Computed values

## TiHfCN [R3m], +3.6% uniaxial strain along [1-100], other dimensions held
PBEsol results
mean density of states in a window of roughly ±0.2 eV centred on EF: 0.319 states/eV per atom
average band velocity magnitude at EF: 6.206 10⁵ m/s

## CuIn2Sn [Fm-3m, cubic], at the lattice parameters of Ag2CuSn
MS2 results
remark: doubtful
mean density of states in a window of roughly ±0.2 eV centred on EF: 0.449 states/eV per atom
average band velocity magnitude at EF: 9.702 10⁵ m/s

## CsF6NaPb2 [R3, rhombohedral]
PBE results
mean atomic volume: 20.7 Å^3/atom

## GeSi2 [I-4m2, tetragonal], under biaxial strain of -1% in the (001) plane
PBEsol results
strain energy per atom: 2.120 meV atom⁻¹
avg. in-plane stress (+ = tension): -1.616 GPa

## NiSc [Pm-3m, cubic], under biaxial strain of +1.5% in the (001) plane
MACE-MPA-0 (machine-learned potential) results
strain energy per atom: 4.482 meV atom⁻¹
avg. in-plane stress (+ = tension): 2.966 GPa

## Cd2SSe [P-4m2, tetragonal], under biaxial strain of -1.5% in the (001) plane
Stillinger-Weber (force field) results
min. optical phonon freq. at Γ (imag. as negative): 119.1 cm-1

## HfN6Ta5 [P-31m, trigonal]
PBE results
mean density of states in a window of roughly ±0.4 eV centred on EF: 0.299 states/eV per atom

## As2Ga2Mg [R-3m, rhombohedral]
LDA results
mean atomic volume: 20.5 Å^3/atom

## CuZnO2 [P-6m2]
HSE03 results
remark: doubtful
net magnetization: 0.07 μ_B/atom

## Nb2TiVO8 [Cm]
PBE results
net magnetization: 0.18 μ_B/atom

## B6P (boron subphosphide) [R-3m, rhombohedral], pressurized to 1.5 GPa
HSE06@PBE results
computed energy band gap: 3.23 eV
lab value: B6P (boron carbide type, R-3m) at ambient pressure: band gap 3.3 eV (300 K, indirect, E perpendicular to c, optical absorption)

## CdZnSe2 [P63mc]
vdW-DF-C09 results
computed energy band gap: 0.81 eV
lab value: CdZnSe2 (alloy, F-43m): band gap 2.1 eV (experimental value quoted from Adachi's 2009 compilation)

## CoRh [R-3m, rhombohedral]
RPBE results
computed energy band gap: 0.00 eV

## TaTi2C2N [P-3m1]
PW91 results
remark: doubtful: it includes the strain energy of another functional's geometry
heat of formation: -1.13 eV per atom

## zincblende mercury selenide
Stillinger-Weber (force field) results
polycrystalline longitudinal elastic wave velocity vl: 3.050 km/s
vt (polycrystal): 1.510 km/s
elastic-constant Debye temperature TD: 165.9 K
lab value: Debye temperature 151 K

## Se4SnZr, isolated sheet, strained -0.8% along both in-plane axes
PBE+SOC results
mean density of states in a window of roughly ±0.2 eV centred on EF: 0.194 states/eV per atom